First-principles data

Experiment gives Ag3SbS3 (pyrargyrite, R3c) a band gap of 1.8 eV. At the HSE06 level, orthorhombic Ag$_3$SbS$_3$ in P2$_1$2$_1$2$_1$, no. 19 shows a calculated band gap of 2.12 eV.
Measurements on Ga2AlN3 (alloy, P63mc) find a band gap of 4.09 eV (film, photoluminescence peak). According to G0W0 with spin-orbit coupling, orthorhombic Ga$_2$AlN$_3$ in Cmc2$_1$, no. 36 has a calculated band gap of 4.46 eV.
At the HSE06+D3 level, orthorhombic RbBiZnTe$_3$ in Cmcm, no. 63 shows a calculated band gap of 0.86 eV.
At the HSE06+D3 level, monoclinic CaPbCl$_4$ in C2/m, no. 12 shows a calculated band gap of 4.60 eV.
According to DD-r2SCANH with spin-orbit coupling, Ca2Hf3O8 in C2/m has a calculated band gap of 7.21 eV.
According to r²SCAN, monoclinic La$_2$C$_2$F in C2/c, no. 15 has a calculated band gap of 0.00 eV.
At the r²SCAN level, orthorhombic Pr$_2$Ni$_2$Ag in Cmmm, no. 65 (remark: 4f levels left out) shows a calculated band gap of 0.00 eV.
At the HSE06 level, K2RuONCl5 in Pnma shows a calculated band gap of 3.32 eV.
According to r2SCAN+rVV10, AuIn5Se8 in Cmm2 (no spin) has a calculated band gap of 0.65 eV.
At the r2SCAN+rVV10 level, scheelite CaWO$_4$ shows a calculated band gap of 4.55 eV.
At the HSE06 level, Mg2Sn2AsP3 in C2 shows a calculated band gap of 1.87 eV.
At the GW (G0W0 from r2SCAN) level, rhombohedral MgCN$_2$ in R$\bar{3}$m, no. 166 shows a calculated band gap of 6.73 eV.
At the HSE06 level, SrGaSiH in P3m1 shows a calculated band gap of 0.96 eV.
At the HSE06 level, monoclinic Mg$_2$Te$_3$O$_8$ in C2/c, no. 15 shows a calculated band gap of 4.77 eV.
At the r2SCANh level, tetragonal TiCd$_8$Sn$_4$Ge$_3$P$_{16}$ in I$\bar{4}$, no. 82 shows a calculated band gap of 1.71 eV.
At the HSE06 level, InAlO2 in R-3m shows a calculated band gap of 0.00 eV.